First-principles data

compound, space group, case, method, remark, result, expt.
ordered Mg0.25Cd0.75S0.5Se0.5, No. 160, -, BLYP, -, hole effective mass (harmonic mean over directions) 0.348 m_0, -
NpPt2Ge2, No. 139, -, BEEF-vdW, "not the ground state; doubtful: the run may have ended in a false, metastable or unconverged electronic or spin state", formation energy -0.5 eV atom⁻¹, -
titanite-type CaGe2O5, C2/c, at 16 GPa, MVS, -, effective mass of electrons 0.38 m_0, -
C6Br6, No. 14, -, B3PW91, -, calculated smallest direct gap 4.053 eV, -
Ba2N, No. 166, -, r²SCAN+rVV10, -, calculated VBM–CBM gap 0.0 eV, "band gap 0 eV (metallic, no gap)"
ordered HfSe2.5S0.5, No. 6, -, GAM, -, calculated smallest direct gap 0.697 eV, -
CaScAgTe3, Cmcm, -, TASK, -, effective mass of electrons 0.74 m_0, -
NaRuO3, R-3c, -, PBEsol, not the ground state; doubtful, largest single-site spin moment (m_max) 0.476 μ_B, -
UAuSb2, No. 129, -, HSE06, not the ground state, formation energy -0.7 eV atom⁻¹, -
Ca3Mg6Sb2NAs3, P31m, -, sX-LDA, -, calculated smallest direct gap 1.605 eV; hole effective mass (harmonic mean over directions) 0.363 m_0, -
MoRu5, No. 65, -, r²SCAN, -, reflectance (589 nm) 70.98 %; index of refraction at 589 nm 3.696; index of refraction at 193 nm 0.750, -
Ru2CuAl, No. 10, -, OFR2, doubtful, mean carrier speed at the Fermi energy 2.889 10⁵ m/s, -